DFT results

| Formula | Space group | Functional | Result | measured |
|---|---|---|---|---|
| CsCuO | Cmcm | r²SCAN | volume per atom 26.1 Å3/atom | volume 25.60 Å³/atom (diffraction) |
| AlV$_{3}$O$_{9}$ | C2/c | G₀W₀@HSE06 | min. E$_{g}$^dir (G0W0, HSE06 start) 4.92 eV; E$_{g}$^dir − E$_{g}$ (HSE06+G0W0) 0.00 eV | - |